Computed values

With r²SCAN, we obtain for Ag2Cu3InSn2 (Pm) (-2% biaxial strain in the (100) plane) a cell volume per atom of 18 A^3/atom.

Calculations on wurtzite InAs (P63mc) (-1.5% biaxial strain in the (0001) plane) with PBE (remark: without LO-TO splitting) yield an ω_max(Γ) of 210 cm⁻¹. When InAs (P63mc) is measured, the highest zone-centre phonon is 217.2 cm⁻¹ (nanostructure, 78 K, Raman scattering).